Calculated properties

Ag3SbS4 in Pmn21 was studied in r²SCAN+rVV10, where its volume per atom equals 23.7 Å³ per atom.
When SiAs2 (Pa-3) is measured, the volume is 18.21 Å³/atom (diffraction). Within r²SCAN+rVV10, orthorhombic silicon diarsenide in Pbam, no. 55 is found to have a volume per atom of 23.2 Å³ per atom.
Ga4GeSb2Se in I-42m was studied in r2SCAN, where its volume per atom equals 26.3 Å³ per atom.
Cs2Hf3Se6 in C2/m, no. 12 was studied in r²SCAN+rVV10, where its volume per atom equals 29.1 Å³ per atom.
Sr6YAl(BO3)6 in R-3, no. 148 was studied in HSE06, where its volume per atom equals 12.2 Å³ per atom.
Hg4TeSe3 in P-43m, no. 215 was studied in r²SCAN+rVV10, where its volume per atom equals 30.4 Å³ per atom.
Within r2SCAN, Sc2RhIn in P4/mmm, no. 123 is found to have a volume per atom of 19.6 Å³ per atom.
Within r2SCAN, RhCu2Ga7 in P4/mnc, no. 128 is found to have a volume per atom of 15.3 Å³ per atom.
Within vdW-DF-cx, Ga2Te3 (gallium(III) telluride) in Cc, no. 9 is found to have a volume per atom of 30.9 Å³ per atom.
Within r²SCAN+rVV10, Ca2LaBiO6 in Pc, no. 7 (spin polarization neglected) is found to have a volume per atom of 14.6 Å³ per atom.
NaLaSiO4 in Pnma, no. 62 was studied in r2SCAN, where its volume per atom equals 13.3 Å³ per atom.
Within r²SCAN+rVV10, TlNb12As4Te12 in Cm, no. 8 is found to have a volume per atom of 23.3 Å³ per atom.